Simulation summary

LDA run on α-PbO (P4/nmm), -1% biaxial strain in the (001) plane (remark: without LO-TO splitting) finished: highest optical phonon frequency at Γ = 449 cm^-1
PBEsol run on Ti4Pt3NiGe4 (R3m) finished: me* = 2.13 m₀
PBE+D3(BJ) run on orthorhombic ScHS2 (Cmc21, #36) finished: me* = 0.68 m₀
r2SCAN run on hexagonal Ca3VCAs2 (P-6m2, #187) finished: DOS near EF (about ±0.2 eV) = 0.489 states/eV per atom, spin polarisation in the vicinity of the Fermi level = 25.37 %, largest on-site spin moment = 2.002 μ_B
SevenNet-l3i5 (machine-learned potential) run on cubic SnTe2O6 (Pa-3, #205) (remark: without LO-TO splitting) finished: highest optical phonon frequency at Γ = 793 cm^-1
r2SCAN run on Bi2Sb2SeS2Te3, sheet finished: calculated band gap = 0.85 eV
PBE run on monoclinic Ge6SSe2Te3 (C2, #5) (remark: doubtful: the gap is so narrow that the bands may be inverted) finished: direction-averaged hole mass mh (harmonic mean) = 0.118 m₀
PET-OMAD-S (machine-learned potential) run on orthorhombic Cs4Si3Se3 (Fmm2, #42) finished: E_form = -0.50 eV/atom
PET-OMAD-S (machine-learned potential) run on Sb (Pm-3m), at 1.5 GPa finished: atomic volume = 28.0 Å³ per atom; vs experiment: Sb (Pm-3m) at ambient pressure: volume = 31.55 Å³/atom (diffraction)
PBEsol run on rhombohedral ordered GaP0.4As0.6 (R3m, #160) finished: calculated band gap = 0.83 eV; vs experiment: GaP0.4As0.6 (alloy, F-43m): band gap = 1.91 eV (300 K)
PBEsol run on hexagonal MgCo6Ge6 (P6/mmm, #191), (10-10)-plane biaxial strain: -0.5% finished: unit-cell parameter c = 7.586 Å, density = 8.264 g/cc, average distance from each atom to its closest neighbor = 2.407 Å, shortest center-to-vertex distance in the Ge coordination polyhedron = 2.379 Å, d_max from Ge to its first coordination shell = 2.586 Å, lattice strain Δd/d0 of the (10-10) planes = 0.318 %; vs experiment: unstrained MgCo6Ge6 (P6/mmm): a = 5.071, c = 7.745 Å (diffraction)
GFN1-xTB (tight binding) run on monoclinic Si2GeN4 (P21/m, #11), (100)-plane biaxial strain: -2.4% finished: atomic volume = 11.5 Å³ per atom
PBEsol run on GeSi2O6 (C222) finished: atomic volume = 14.6 Å³ per atom
MS2 run on hexagonal V10Pb3Si3 (P-62m, #189) finished: DOS near EF (about ±0.4 eV) = 0.725 states/eV per atom
PBE run on rhombohedral ScInO3 (R3c, #161), (10-10)-plane biaxial strain: -0.75% finished: direction-averaged hole mass mh (harmonic mean) = 1.927 m₀
revPBE+D3(BJ) run on orthorhombic ordered Cd0.25Zn0.75Se (Pmm2, #25) finished: calculated band gap = 1.00 eV; vs experiment: Cd0.25Zn0.75Se (alloy, F-43m): band gap = 2.46 eV (film, 15 K, photoluminescence)